With DFT-PBEsol, we obtain for TiMo₂TaSi₄ (Pmm2) (-1.2% equibiaxial strain in (100)) a volume per atom of 14 Å³/atom. With r²SCAN+rVV10, we obtain for HfSnPt₂S₈ (P2/m) a formation enthalpy of -0.8 eV atom⁻¹. With SevenNet-l3i5+D3(BJ) (machine-learned potential), we obtain for Sr₂AlNbO₆ (P4/mmm) (uniaxial strain ∥ [001]: -2%) a volume per atom of 12 Å³/atom. Calculations on Si₃Ge₅O₁₆ (P1) (pressurized to 6 GPa) with PBEsol+D3 yield an electron band mass of 0.44 m₀. With MS1, we obtain for Gd₂CN₂O₂ (P3̄m1) ((0001) in-plane biaxial strain of +1.5%, no out-of-plane cell relaxation) (remark: doubtful) an electron band mass of 4.79 m₀. Calculations on an ultrathin sheet of Ge₂Bi₂Se₅ (isotropic in-plane strain of +0.5%) with DFT (r2SCAN) yield a computed energy band gap of 0.8 eV. Calculations on Cu₂CdSiSe₂Te₂ (Fmm2) with hybrid DFT (HSE06) yield a computed min. direct gap of 1.208 eV. Calculations on Co₂Se (Cmcm) with rev-vdW-DF2 yield a mass density of 7.177 g/cm^3, an average nearest-neighbor distance ⟨dNN⟩ of 2.354 Å, a cell parameter a of 3.506 Å, a cell length b of 14.63 Å, a c-axis lattice parameter of 3.551 Å and a mean bond length between the Se site and its 4 nearest neighbours of 2.355 Å. With BEEF-vdW, we obtain for W₂VSnS₈ (Imm2) (-2.25% equibiaxial strain in (010)) a magnetization M of 0.1 Bohr magnetons per atom. With DFT-PBEsol, we obtain for Ni₂Si (Pnma) (-0.75% equibiaxial strain in (100)) a volume per atom of 11 Å³/atom. In experiments on unstrained Ni2Si (Pnma), the volume is 10.92 Å³/atom (diffraction). Calculations on Ba4Ta2O9 (P63/m) (+2.4% uniaxial strain along [1-100]) with hybrid DFT (HSE06) yield a computed min. direct gap of 5.579 eV. With DFT-PBEsol, we obtain for Sc₄SeTe₂ (R3̄m) (-0.5% equibiaxial strain in (112̄0)) a volume per atom of 23 Å³/atom. Calculations on LiNiO₂ (C2/c) with DFT-PBEsol yield a density of states N(E) averaged over approximately EF ± 0.2 eV of 0.159 states/eV per atom, a DOS spin polarization near EF of 93.38 % and a maximum spin magnetic moment on a single atom of 0.708 μB. Calculations on Cu3VO4 (P-3m1) (on the lattice of Cu3PO4) with r²SCAN+D3(BJ) yield an electron band mass of 0.78 m₀. Calculations on InGa3BBi5 (R3m) (on the lattice of InGa3BSb5) with DFT (r2SCAN) yield an average nearest-neighbor distance ⟨dNN⟩ of 2.577 Å and an average Bi-site bond length (first coordination sphere) of 2.634 Å. Calculations on Ti₅W (Amm2) with PET-OMat-S (machine-learned potential) yield a formation enthalpy of 0.1 eV atom⁻¹.